orthorhombic AlRuW2 (space group Cmmm, #65)
functional: rSCAN
remark: doubtful
average Fermi velocity: 3.903 10⁵ m/s

LaLuP2 (space group R-3m)
functional: LAK
near-Fermi-level density of states (DOS, window half-width ≈ 0.2 eV): 0.035 states/eV per atom

NiAs-type ScTe, +3% uniaxial strain along [11-20]
functional: r2SCAN+SOC
remark: doubtful
average Fermi velocity: 2.777 10⁵ m/s

rhombohedral LaFBrI (space group R3m, #160)
functional: LDA
calculated direct gap Eg,dir: 2.752 eV

orthorhombic In2Rh4NbTa3 (space group Amm2, #38), +0.8% biaxial strain in the (010) plane
functional: PBEsol
lowest ω_opt(Γ) (< 0 if imaginary): 71.52 cm-1

tetragonal LiRb2TeH (space group P4/mmm, #123)
functional: r2SCAN
calculated direct gap Eg,dir: 1.963 eV

Sc2Si (space group Cmcm)
functional: OFR2
average volume per atom: 20.2 Å³ per atom

cubic BiAg3Se4 (space group P-43m, #215)
functional: PET-OMAD-S (machine-learned potential)
remark: without LO-TO splitting
top zone-centre optical mode: 170 cm-1

Au2ZnGeTe4 (space group I-4)
functional: PET-OMAD-S (machine-learned potential)
remark: without LO-TO splitting
top zone-centre optical mode: 202 cm-1

orthorhombic Nb3TaTi2 (space group Cmmm, #65)
functional: HSE06
bulk modulus B: 152 GPa

LuTiNO2 (space group I212121)
functional: HSE06
average volume per atom: 11.2 Å³ per atom

Rb3ClBr2 (space group P-3m1), on the lattice of Cs3ClBr2
functional: PBEsol
lowest ω_opt(Γ) (< 0 if imaginary): 31.13 cm-1

rhombohedral GaZnAsS (space group R3m, #160), +0.75% biaxial strain in the (0001) plane
functional: PBEsol
energy relative to the unstrained structure: 0.805 meV/atom
average in-plane normal stress (+ tensile, − compressive): 1.167 GPa

rhombohedral AlB4N4P (space group R3m, #160)
functional: r2SCAN
lowest ω_opt(Γ) (< 0 if imaginary): 170.9 cm-1

monoclinic Ag4ScY (space group C2/m, #12), +1.5% biaxial strain in the (010) plane
functional: OFR2
average volume per atom: 19.6 Å³ per atom

tetragonal Cu2SrSiS4 (space group I-42m, #121)
functional: HISS
calculated direct gap Eg,dir: 3.080 eV
orientationally averaged effective hole mass (harmonic average): 0.691 m_0
modulus of rigidity (Hill average): 23.08 GPa
Young's modulus E in the Hill approximation: 61.56 GPa
elastic stiffness coefficient c11: 107.5 GPa
elastic stiffness coefficient c12: 68.40 GPa
experimental value: Cu2SrSiS4 (P31): smallest direct gap 3.4 eV (powder, diffuse reflectance)